First-principles data

Calculations on monoclinic In2CdAg2S5 in P21 with r²SCAN yield an ε_∞ (r2SCAN) of 6.28.
Calculations on cubic Mg2TlRbF6 in Fm-3m with r²SCAN yield an ε_∞ (r2SCAN) of 2.59.
With r²SCAN, we obtain for orthorhombic TaO2Cl in Cmcm an ε_∞ (r2SCAN) of 4.72.
Calculations on beta-VO(PO4) in Pnma with r²SCAN yield an ε_∞ (r2SCAN) of 4.12.
Calculations on tetragonal VO5As in P4/n with r²SCAN yield an ε_∞ (r2SCAN) of 4.45.
Calculations on LiSiBO4 in R3 with r²SCAN yield an ε_∞ (r2SCAN) of 2.64.
Experimentally, ZnSe (F-43m) has an electronic permittivity of 5.9. Calculations on zincblende ZnSe in F-43m with r²SCAN yield an ε_∞ (r2SCAN) of 6.39.
With r²SCAN, we obtain for trigonal W2NaCs3O8 in P-3m1 an ε_∞ (r2SCAN) of 2.69.
Calculations on orthorhombic AlOCl in Pmmn with r²SCAN yield an ε_∞ (r2SCAN) of 2.91.
Calculations on orthorhombic Ba2As2O7 in Pnma with r²SCAN yield an ε_∞ (r2SCAN) of 2.82.
Calculations on NaAlH4 in I41/a with r²SCAN yield an ε_∞ (r2SCAN) of 3.04.
Calculations on hexagonal WLa3O6Cl3 in P63/m with r²SCAN yield an ε_∞ (r2SCAN) of 4.49.
With r²SCAN, we obtain for tetragonal CaKP in P4/nmm an ε_∞ (r2SCAN) of 4.89.
With r²SCAN, we obtain for orthorhombic Al2LuLaO6 in Pmn21 an ε_∞ (r2SCAN) of 4.09.
Calculations on cubic AcOF in F-43m with r²SCAN yield an ε_∞ (r2SCAN) of 3.32.
Calculations on glaserite K3NaS2O8 with r²SCAN yield an ε_∞ (r2SCAN) of 2.27.